Computed values

Within HSE06, monoclinic lead zirconium oxide PbZrO3 [Cm] is found to have a theoretical minimum direct band gap of 3.66 eV, a theoretical band-gap energy (incl. SOC) of 3.41 eV and a theoretical SOC-corrected minimum direct gap of 3.41 eV.
Within HSE06, rhombohedral manganese gallium chromium sulfide Mn2GaCr3S8 [R-3m] is found to have a theoretical minimum direct band gap of 1.80 eV.
Measurements on MnSe (Fm-3m) find a band gap of 2.5 eV (NaCl type). Measurements on MnSe (F-43m) find a band gap of 3.4 eV (film). Within GW (G₀W₀@r2SCAN), rocksalt MnSe is found to have a theoretical minimum direct band gap of 2.88 eV, a theoretical band-gap energy (incl. SOC) of 2.33 eV, a renormalisation factor Z at the valence-band maximum of 0.76 and a Z(CBM) of 0.77.
Within HSE06, orthorhombic sodium manganese vanadium oxide NaMnVO4 [Pnma] is found to have a theoretical minimum direct band gap of 3.60 eV.
Experimentally, ZnS (sphalerite, F-43m) has a band gap of 3.54 eV (298 K). Experimentally, ZnS (β, zincblende, F-43m) has a band gap of 3.84 eV. trigonal zinc sulfide ZnS [P3m1] was studied in GW (G₀W₀@r2SCAN), where its theoretical minimum direct band gap equals 3.65 eV, its renormalisation factor Z at the valence-band maximum equals 0.78, its Z(CBM) equals 0.82, its theoretical band-gap energy (incl. SOC) equals 3.64 eV and its theoretical SOC-corrected minimum direct gap equals 3.64 eV.
orthorhombic K2RuBr2Cl4 [Fmmm] was studied in HSE06, where its theoretical minimum direct band gap equals 1.76 eV.
monoclinic K2CO3 [P2_1/c] was studied in HSE06, where its theoretical minimum direct band gap equals 5.76 eV and its theoretical band-gap energy (incl. SOC) equals 5.76 eV.
Within HSE06, monoclinic potassium praseodymium terbium selenide K3PrTb2Se6 [C2/m] (remark: 4f levels left out) is found to have a theoretical minimum direct band gap of 3.14 eV.
LiAg5Br6 [P3m1] was studied in HSE06, where its theoretical minimum direct band gap equals 2.26 eV and its theoretical band-gap energy (incl. SOC) equals 2.24 eV.
monoclinic rubidium potassium cobalt oxide RbKCoO3 [P2_1/m] was studied in HSE06, where its theoretical minimum direct band gap equals 2.30 eV.
GaOCl [Pmmn] was studied in HSE06, where its theoretical minimum direct band gap equals 5.55 eV and its theoretical band-gap energy (incl. SOC) equals 5.35 eV.
Within HSE06, rhombohedral lanthanum scandium sulfide La3ScS6 [R-3] is found to have a theoretical minimum direct band gap of 3.57 eV and a theoretical band-gap energy (incl. SOC) of 3.48 eV.